Computed values

When monoclinic BeCd₂HgTe₄ in #6 (+1.5% biaxial strain in the (010) plane, other dimensions held) is calculated with PBE, the electron effective mass is 0.06 electron masses.
When breithauptite (NiSb) in P63/mmc (+1% uniaxial strain along [0001]) is calculated with PBEsol (remark: without LO-TO splitting), the highest zone-center phonon is 252 cm⁻¹.
We ran rev-vdW-DF2 on trigonal Mo₃S₅Se₃Ta in #156 (+2% biaxial strain in the (0001) plane) (remark: doubtful) and found that its largest spin moment on one atom is 0.197 μB.
We ran PET-MAD-S 1.6 (machine-learned potential) on trigonal ordered Si₀.₅Ge₀.₅ in #156 and found that its shear modulus (Hill average) is 49.56 GPa, its Young's modulus (Hill average) is 123.0 GPa, its elastic constant C11 is 150.7 GPa, its elastic constant C12 is 51.79 GPa, its elastic constant C13 is 32.45 GPa and its elastic constant C33 is 178.8 GPa.
We ran MACE-MPA-0 (machine-learned potential) on tetragonal ordered Hf₀.₇₅Ti₀.₂₅O₂ in #121 and found that its formation energy is -3.6 eV per atom.
When monoclinic AlInN₆Sc₂Y₂ in #10 (-3% biaxial strain in the (001) plane) is calculated with r2SCAN, the energy relative to the unstrained cell is 33.49 meV/atom and the mean in-plane stress, positive in tension is -14.91 GPa.
In the lab, Mg0.5Zn0.5O (alloy) shows a band gap of 4.5 eV (film). When monoclinic ordered Mg₀.₅Zn₀.₅O in #12 (-1.2% uniaxial strain along [100]) is calculated with HSE06@PBE, the calculated band gap is 4.1 eV.
We ran PBEsol on rutile GeO₂ in #136 and found that its lowest optical phonon at the zone centre (negative if imaginary) is 148.6 cm⁻¹.
When GaSe0.5S0.5 (alloy, layered hexagonal, P63/mmc) is measured, the highest zone-centre phonon is 340 cm⁻¹ (Raman spectroscopy). When rhombohedral ordered GaSe₀.₅S₀.₅ in #160 is calculated with PBE+D3(BJ) (remark: without LO-TO splitting), the highest zone-center phonon is 340 cm⁻¹.
We ran PBEsol on rhombohedral NSr₂ in #166 and found that its density of states within about 0.2 eV of the Fermi level is 0.322 states/eV per atom, its mean Fermi velocity is 4.642 10⁵ m/s, its Drude plasma energy (mean over directions) is 2.545 eV, its Drude plasma energy (in the basal plane) is 3.014 eV, its Drude plasma energy (along c) is 1.122 eV and its resistivity times mean free path, ρλ (mean over directions) is 35.53 10⁻¹⁶ Ω m².
We ran HSE06 on an ultrathin sheet of ordered Hf₀.₅Zr₀.₅S₂ and found that its calculated band gap is 1.9 eV.
When tetragonal MnNV in #109 is calculated with PBE (remark: doubtful), the density of states within about 0.2 eV of the Fermi level is 0.565 states/eV per atom, the spin polarisation near the Fermi level is -30.32 % and the largest spin moment on one atom is 1.693 μB.
When InGaN2 in P3m1 (-1.5% biaxial strain in the (0001) plane) is calculated with LDA, the lowest optical phonon at the zone centre (negative if imaginary) is 103.9 cm⁻¹.
We ran WC on CsCl-type CoTi (remark: doubtful: the cell isn't fully relaxed) and found that its magnetic moment is 0.0 μB per atom.
When hexagonal ErPt₅ in #191 is calculated with PBEsol, the volume is 18 Å³ per atom.
When orthorhombic C₃Ta₂Zr in #71 is calculated with r2SCAN, the lattice constant a is 3.207 Å, the lattice constant b is 4.545 Å, the lattice constant c is 9.632 Å, the density is 11.57 g/cm³ and the mean distance to the nearest neighbour is 2.247 Å.
When cation-ordered wurtzite N₄WZn₃ (-3.6% biaxial strain in the (100) plane, other dimensions held) is calculated with PBEsol, the mean distance to the nearest neighbour is 1.896 Å, the shortest distance from W to its first shell of neighbours is 1.847 Å and the longest distance from W to its first shell of neighbours is 1.867 Å.
When tetragonal Al₃GaP₂Sb₂ in #115 (+1% biaxial strain in the (001) plane) is calculated with PBE, the lattice constant a is 4.193 Å, the lattice constant c is 11.53 Å, the density is 3.737 g/cm³, the mean distance to the nearest neighbour is 2.521 Å, the shortest distance from Al to its first shell of neighbours is 2.447 Å and the longest distance from Al to its first shell of neighbours is 2.650 Å.
We ran r2SCAN on tetragonal AlRu₂Ta in #123 and found that its lowest optical phonon at the zone centre (negative if imaginary) is 142.2 cm⁻¹.
When monoclinic Ge₃Si₃VW₂ in #8 (-4.5% biaxial strain in the (001) plane, other dimensions held) is calculated with PET-MAD-S 1.6 (machine-learned potential), the energy relative to the unstrained cell is 92.88 meV/atom and the mean in-plane stress, positive in tension is -26.91 GPa.
Experimentally, unstrained O2Ti (anatase, I41/amd) has a hole mass of 0.8 m_e. We ran PBEsol on trigonal O₂Ti in #154 (on the lattice of GeO2) (remark: doubtful) and found that its hole mass (harmonic mean over directions) is 1.735 m_e.
When RhCu2Al6 in C2/m (at 5 GPa) is calculated with PBEsol, the volume is 16 Å³ per atom.
In the lab, In (I4/mmm) shows a volume of 26.02 Å³/atom (diffraction). We ran PBE+D3(BJ) on bct In and found that its volume is 26 Å³ per atom.
We ran PBEsol on monoclinic AgGaO₄Zn₂ in #10 (+2.4% uniaxial strain along [001]) and found that its longest distance from Ga to its first shell of neighbours is 2.049 Å and its mean transverse strain is -1.131 %.
When hexagonal C₂SiZr in #186 is calculated with PET-MAD-S 1.6 (machine-learned potential), the volume is 13 Å³ per atom.
When rhombohedral ordered GaP₀.₅As₀.₅ in #160 (on the lattice of In2PAs) is calculated with GFN1-xTB (tight binding), the elastic constant C44 is 23.95 GPa, the Poisson's ratio (Hill average) is 0.149, the longitudinal speed of sound in a polycrystal is 4.049 km/s, the transverse speed of sound in a polycrystal is 2.599 km/s and the elastic Debye temperature is 282.5 K.
When rhombohedral AlInMgO₄ in #160 (-1% uniaxial strain along [1-100]) is calculated with PBE, the energy relative to the unstrained cell is 0.598 meV/atom and the uniaxial stress, positive in tension is -1.647 GPa.
We ran SevenNet-l3i5 (machine-learned potential) on hexagonal AgGdPb in #194 and found that its volume is 26 Å³ per atom.
When trigonal Al₂As₃Ga in #164 is calculated with r2SCAN, the volume is 18 Å³ per atom.
When hexagonal HfMoN₂ in #187 (-2% biaxial strain in the (0001) plane) is calculated with BLYP, the calculated band gap is 0.0 eV.
We ran optB88-vdW on hexagonal Co₆Ge₃Si₃Zr in #187 and found that its density of states within about 0.4 eV of the Fermi level is 0.659 states/eV per atom.
When tetragonal O₉PbSn₃Sr₂ in #123 (at 4 GPa) is calculated with PBE, the hole mass (harmonic mean over directions) is 1.288 m_e.